| Crystal | Symmetry | Case | Functional | Remark | Result | measured |
|---|---|---|---|---|---|---|
| famatinite Cu3SbS4 | I-42m | - | r2SCAN+rVV10 | - | density of states within about 0.4 eV of the Fermi level 0.228 states/eV per atom | - |
| GaAl3N2Sb2 | Cmm2 | - | DFT-r2SCAN | - | density of states within about 0.4 eV of the Fermi level 0.203 states/eV per atom | - |
| Ta3NbAs4Se4 | C2 | - | DFT-HSE06 | - | energy of formation -0.7 eV/atom | - |
| BaNiGe2 | R-3m | (11-20) surface, 6.1 Å film | HSEsol+SOC | - | density of states within about 0.2 eV of the Fermi level 0.472 states/eV per atom | - |
| ZrTa2N(100) surface | P4/nmm | film thickness 6.6 Å | DFT-HSE06 | - | density of states within about 0.2 eV of the Fermi level 0.559 states/eV per atom | - |
| Sc2HfGe2 | P4/mbm | (100) surface, 7.1 Å film | DFT-r2SCAN | - | mean distance to the nearest neighbour 2.681 Å; distance between the film's outermost nuclei 5.811 Å; shortest distance between two atoms 2.545 Å | - |
| La2Rh | R-3m | (11-20) surface, 4.2 Å film | DFT-r2SCAN | - | mean distance to the nearest neighbour 2.657 Å; distance between the film's outermost nuclei 1.965 Å; shortest distance between two atoms 2.657 Å | - |
| zinc metasilicate | Ibam | - | DFT-r2SCAN | doubtful: the cells may differ in a second way, such as a distortion that only some of them made, so their differences needn't come from the stated change | calculated band gap 4.0 eV | - |
| Cu2InAlTe4(100) surface | I-4 | film thickness 6.1 Å | PBEsol+D3(BJ) | doubtful: it includes the strain energy of another functional's geometry | surface energy 0.8 J/m2 | - |
| germanium(II) telluride | R-3m | - | rVV10 | - | volume 30 Å³/atom | GeTe (Fm-3m): volume = 26.81 Å³/atom (diffraction) |
| HfZr3Ta2W2Si4 | Pm | - | BLYP | doubtful: it includes the strain energy of another functional's geometry | energy of mixing from Hf2TaWSi2 and Zr2TaWSi2 in the Pmn21 structure 0.191 meV/atom | - |
| Rb2NiCl5 | I4mm | - | PET-OMat-S (machine-learned potential) | - | bulk modulus 11 GPa | - |
| CuMn2S4 | Fd-3m | N dopant on a S site, 12.5% N doping | DFT-PBEsol | - | lattice constant a 9.370 Å; mean distance from the doped site to its 4 nearest neighbours 1.952 Å; change in volume per atom -5.247 % | - |
| Sr4Mg3Al(110) surface | P4/mmm | film thickness 11.4 Å | DFT-PBEsol | - | surface energy 0.6 J/m2 | - |
| PtAu3(110) surface | Pmmm | film thickness 4.6 Å | DFT-HSE06 | doubtful | work function 5.6 eV | - |
| CsRbAuCl | R3m | - | DFT-PBEsol | - | volume 40 Å³/atom | - |
| PdNi2Si3 | P4mm | Sn dopant on a Si site (site 1 of 6), 1 of 24 replaced | r2SCAN+SOC | - | density of states within about 0.4 eV of the Fermi level 0.292 states/eV per atom | - |
| YCr6Ge6(10-11) surface | P6/mmm | film thickness 3.9 Å | DFT-PBEsol | - | work function 4.7 eV | - |
| SrIrSi | P4/nmm | - | r2SCAN+SOC | - | energy of formation -0.8 eV/atom | - |
| In2GaSe3 | C2/m | neutral In vacancy (next to 1 In and 3 Se), 36-atom cell | HSE06+D3(BJ) | - | calculated gap between filled and empty levels 0.846 eV; net spin moment of the cell 1 μB; largest spin moment on one atom 0.445 μB | - |
| Ca2Ir4InGe3 | P-4m2 | As dopant on a Ge site (4-fold site), 6.67% As doping | r2SCAN-L | - | density of states within about 0.4 eV of the Fermi level 0.411 states/eV per atom | - |
| Tl2ReCl2Br4 | C2/m | (001) surface, 17.7 Å film | DFT-PBEsol | not the ground state | surface energy 0.1 J/m2 | - |
| ScCu5 | F-43m | Mg dopant on a Sc site, 12.5% Mg doping | OFR2 | - | density of states within about 0.4 eV of the Fermi level 0.523 states/eV per atom | - |
| K2Li2SeTe | P4mm | - | DFT-HSE06 | - | calculated widest gap near the Fermi level 3.239 eV; calculated gap between filled and empty levels 3.239 eV | - |